DFT results

ordered W$_{0.5}$Mo$_{0.5}$ (Cmmm), +1.5% uniaxial strain along [001], other dimensions held by EAM (force field) => lowest q = 0 optical phonon frequency ν$_{opt}$ (minus sign if imaginary) 143.1 cm-1
CoO$_{2}$Zn (P3m1), -3% biaxial strain in the (0001) plane by DFT (LDA) (remark: not the ground state; doubtful: the average over energy may be far from the value at the Fermi level itself, and can even change the other way) => D(E) averaged from about 0.2 eV below to about 0.2 eV above E$_{F}$ 0.690 states/eV per atom
ordered AlP$_{0.75}$As$_{0.25}$ (Amm2), -1% biaxial strain in the (001) plane by DFT-PBE (remark: without LO-TO splitting) => top zone-centre optical mode 422 cm-1
antifluorite lithium telluride (Fm$\bar{3}$m) by GW (G0W0 from LDA) => computed direct band gap 4.480 eV
GeS$_{3}$Sn$_{2}$ (P$\bar{3}$m1) by DFT-PBE => calculated density 4.829 g/cm³, average distance from each atom to its closest neighbor 2.834 angstrom, unit cell dimension a 4.032 angstrom, lattice parameter c 9.923 angstrom, S-site bond length averaged over the 6 nearest neighbours 2.857 angstrom
HgZnO2 (P3m1) by HSE06+D3(BJ) => computed band gap 0.4 eV
hexagonal close-packed magnesium, +3% biaxial strain in the (10-10) plane by PBE+D3(BJ) => cell volume per atom 22 Å^3/atom; vs experiment: unstrained Mg (P63/mmc): volume = 23.79 Å³/atom (diffraction)
MoCo2Al (Fm-3m) by DFT (LDA) (remark: without LO-TO splitting) => top zone-centre optical mode 336 cm-1
Ga$_{4}$N$_{3}$Sb (P3m1), at 2 GPa by DFT (LDA) => computed band gap 0.0 eV
4H-zinc sulphide, +1.6% biaxial strain in the (0001) plane by DFT-PBE => lattice strain perpendicular to the (0001) planes -0.919 %
ordered SnS$_{0.5}$Se$_{0.5}$ (R$\bar{3}$m), -1.5% biaxial strain in the (11-20) plane by DFT-PBE => computed direct band gap 0.354 eV
BaCaSn2O6 (I-42m) by rigid-ion Morse (force field) => cell volume per atom 13 Å^3/atom
t-zirconium dioxide, -2% biaxial strain in the (110) plane by DFT-PBEsol => lattice strain perpendicular to the (110) planes 0.826 %
krutaite (copper diselenide) by DFT-PBEsol => cell volume per atom 18 Å^3/atom; vs experiment: CuSe2 (Pnnm): volume = 19.43 Å³/atom (diffraction)
CaO$_{9}$Sr$_{2}$Ti$_{3}$ (Cmmm) by DFT (LDA) => calculated density 4.899 g/cm³, average distance from each atom to its closest neighbor 2.076 angstrom, unit cell dimension a 5.439 angstrom, lattice constant b 16.30 angstrom, lattice parameter c 3.845 angstrom, Ti-site bond length averaged over the 6 nearest neighbours 1.922 angstrom
TaMo2 (Fmmm), +1.5% biaxial strain in the (001) plane by DFT-PBE => D(E) averaged from about 0.2 eV below to about 0.2 eV above E$_{F}$ 0.546 states/eV per atom, E(ε) − E(0) 7.931 meV atom⁻¹, mean in-plane stress σ$_{∥}$ (positive = tensile) 5.038 GPa